Simulation summary

Ca3N2 [P6_3/mmc] by vdW-DF3-opt2 => calculated minimum vertical band gap 1.379 eV [expt.: Ca3N2 (α, anti-bixbyite, Ia-3): band gap = 1.55 eV]
ZrTi2Ga4 [I4/mmm] by LDA => calculated bandgap energy 0.00 eV
Ag2Ru5 [I4/mmm] by PBEsol => lowest zone-center optical phonon frequency (negative if imaginary) 74.22 cm-1
MgLi2SiSe4 [I-42m] by LDA (remark: doubtful: it includes the strain energy of another functional's geometry) => formation energy per atom -0.96 eV/atom
Ba3CaTa2O9 [P-3m1], +3% shear strain between [1-100] and [11-20] by DSH => calculated bandgap energy 6.10 eV
Y3Zn2CdIn6 [C2/m], uniaxial [010] strain of +1% by r²SCAN => lowest zone-center optical phonon frequency (negative if imaginary) 44.08 cm-1
SnBiSe3 [R-3] by HSE06+D3(BJ) => V/N 27.6 A^3/atom
Fe3Ge [Pm-3m], -0.8% biaxial strain in the (001) plane by LAK => DOS within ~0.2 eV of EF 0.337 states/eV per atom, mean Fermi velocity ⟨vF⟩ 6.185 10⁵ m/s, near-EF spin polarization 0.00 %, highest spin moment of any atom 2.799 Bohr magnetons [expt.: unstrained Fe3Ge (Pm-3m): ordered moment = 2.2 μB (for Fe, by magnetisation measurements)]
CdPdNiIn [F-43m] by PBEsol => lowest zone-center optical phonon frequency (negative if imaginary) 115.1 cm-1, electron-phonon coupling strength λ 0.386, electronic MFP λe (T = 300 K) 12.32 nm
Cu2MnSiSe4 [I-42m], (001) in-plane biaxial strain of +1.6% by PBEsol (remark: without LO-TO splitting) => highest-frequency Γ mode without LO–TO splitting 383 cm-1
ReGe [P2_13] by MS1 => V/N 14.4 A^3/atom
HfZrSnTe6 [P312] by rVV10 => DOS within ~0.2 eV of EF 0.716 states/eV per atom, VRH shear modulus G 12.74 GPa, isotropic Young's modulus in the Voigt–Reuss–Hill (VRH) scheme 33.60 GPa, elastic stiffness constant C11 56.50 GPa, elastic stiffness constant C12 24.23 GPa, elastic stiffness constant C13 20.05 GPa